| crystal | symmetry | system | expt. | theory | remark | result |
|---|---|---|---|---|---|---|
| PdLi5 | P-62m | - | - | PET-MAD-S 1.6 (machine-learned potential) | - | volume 16.0 Å³ per atom |
| In2NAs | R3m | in the unit cell of In2NP | - | HSE03 | - | density of states within about 0.2 eV of the Fermi level 0.130 states/eV per atom |
| TiCrSi4C6 | Pmm2 | - | - | r2SCAN+SOC | - | net magnetic moment 0.17 μB per atom |
| BC8 Si | - | +2.4% uniaxial strain parallel to [111] | unstrained Si (Fd-3m): highest zone-centre phonon 520.9 cm⁻¹ (Raman) | DFT-PBEsol | without LO-TO splitting | highest zone-center phonon frequency 446 cm⁻¹ |
| ZnMg6O7 | R-3m | - | - | PET-OMat-S (machine-learned potential) | - | lowest optical phonon at the zone centre (negative if imaginary) 85.29 cm⁻¹; mean lattice thermal conductivity at 300 K 11.66 W/(m K); lattice thermal conductivity across the c axis at 300 K 13.68 W/(m K); lattice thermal conductivity along the c axis at 300 K 7.620 W/(m K); mean lattice thermal conductivity at 300 K with a single isotope of each element 12.21 W/(m K) |
| AgAlS2 | P3m1 | +1.5% biaxial strain in the (11-20) plane, other dimensions held | unstrained AgAlS2 (chalcopyrite, I-42d): band gap 3.13 eV | DFT-HSE06 | - | calculated smallest direct gap 2.930 eV |
| InLu2YMg2 | P3m1 | - | - | MS-PBEl | - | formation energy -0.25 eV per atom |
| Sr3SnSe4 | Pm-3m | - | - | DFT-PBEsol | - | density 4.987 g/cm³; mean distance to the nearest neighbour 3.073 Å; lattice constant a 6.147 Å; mean distance from Sn to its 6 nearest neighbours 3.073 Å; mean distance from Sr to its 6 nearest neighbours 3.073 Å |